DFT results

[LDA] ordered W0.75Mo0.25SeTe in Pmm2: computed band-gap energy = 0.64 eV
[GGA-PBE] DyCoB4 in Pbam: volume = 9.5 A^3/atom
[GGA-PBEsol] NiPS3 (nickel thiophosphate), free-standing 2D crystal (remark: not the ground state): DOS near EF (about ±0.2 eV) = 0.494 states/eV per atom, spin polarization P close to the Fermi level = 0.96 %, largest local magnetic moment (spin contribution) = 1.069 μB
[GGA-PBE] Fe5Sr4P5 in Cmcm: magnetic moment = 0.78 Bohr magnetons per atom
[GGA-PBEsol] LiInSe2 (LISe) in P3m1: bulk modulus B = 31 GPa
[r²SCAN] ordered In0.5Ga0.5As in P3m1: E_f = -0.38 eV/atom
[PET-OMAD-S (machine-learned potential)] SnMgAs2 in P3m1: volume = 27.6 A^3/atom
[SevenNet-l3i5 (machine-learned potential)] MnTe (manganese(II) telluride) in P63/mmc, +2% biaxial strain in the (0001) plane, other dimensions held (remark: doubtful: it relaxed to a cell whose proportions differ from the given one's by over 8%): strain-induced change in total energy = 7.271 meV/atom, ⟨σ∥⟩ (tension positive) = 2.508 GPa
[PET-OMat-S (machine-learned potential)] AlY2N3 in P-3m1, at 10 GPa: G_VRH = 104.4 GPa, Young's modulus (Voigt–Reuss–Hill average) = 268.1 GPa, elastic constant C11 = 340.2 GPa, elastic constant C12 = 153.2 GPa, elastic constant C13 = 122.4 GPa, elastic constant C33 = 386.9 GPa
[non-SCC DFTB (tight binding)] w-boron nitride, +1.2% biaxial strain in the (0001) plane: strain-induced change in total energy = 4.091 meV/atom, ⟨σ∥⟩ (tension positive) = 8.288 GPa
[HSE06+D3(BJ)] wurtzite beryllium telluride in P63mc: computed band-gap energy = 2.87 eV; vs experiment: BeTe (zincblende, F-43m): band gap = 2.7 eV
[GW (G0W0@PBE)] tetragonal PbTiO3 in P4mm, +1.5% biaxial strain in the (100) plane, other dimensions held: computed band-gap energy = 3.47 eV
[r²SCAN] W2CGe in P63/mmc: E_f = 0.19 eV/atom
[GGA-PBE] orthorhombic magnesium germanium nitride, -2.25% biaxial strain in the (001) plane: direction-averaged hole mass mh (harmonic mean) = 0.639 m0, strain-induced change in total energy = 13.34 meV/atom, ⟨σ∥⟩ (tension positive) = -7.995 GPa
[GGA-PBEsol] ordered GeS0.5Te0.5 in Pm, +1% biaxial strain in the (001) plane: length of lattice vector a = 4.217 Å, unit-cell edge length b = 4.003 Å, unit-cell edge length c = 5.821 Å, density = 5.170 g/cm3, ⟨dNN⟩ = 2.560 Å, distance from germanium to the closest atom in its first coordination shell = 2.424 Å
[GGA-PBE] ordered AgBiS1.5Te1.5 in Cm: density = 5.973 g/cm3, ⟨dNN⟩ = 2.628 Å, length of lattice vector a = 10.30 Å, unit-cell edge length b = 8.325 Å, unit-cell edge length c = 8.108 Å, conventional unit cell angle β = 117.1 degrees
[SevenNet-l3i5 (machine-learned potential)] Sr2NbZrO6 in P4/mmm: G_VRH = 69.78 GPa, Young's modulus (Voigt–Reuss–Hill average) = 182.0 GPa, elastic constant C11 = 311.6 GPa, elastic constant C12 = 79.13 GPa, elastic constant C13 = 76.47 GPa, elastic constant C33 = 304.5 GPa
[PBEsol+SOC] ordered Hg0.5Zn0.5Te in P-4m2: computed band-gap energy = 0.00 eV
[rev-vdW-DF2] ordered SnSSe0.75Te0.25 in Pm, on the lattice of W4S4Se3Te: DOS near EF (about ±0.4 eV) = 0.452 states/eV per atom
[MACE-MPA-0 (machine-learned potential)] Zr3Mn3Sn2 in P-6m2: lowest zone-center optical phonon frequency (negative if imaginary) = 24.31 cm⁻¹
[PBE+D3(BJ)] WMoO4 in P-6m2: density = 8.272 g/cm3, ⟨dNN⟩ = 2.043 Å, length of lattice vector a = 2.823 Å, unit-cell edge length c = 9.999 Å, O-site bond length averaged over the 3 nearest neighbours = 2.043 Å
[GGA-PBE] Pt2SnMoS8 in C2/m: volume = 22.2 A^3/atom
[WC] SbB7N8 in Cm (remark: doubtful: it includes the strain energy of another functional's geometry): E_f = -1.08 eV/atom
[r²SCAN] Zr2Hf4C3N3 in Cm: DOS near EF (about ±0.4 eV) = 0.217 states/eV per atom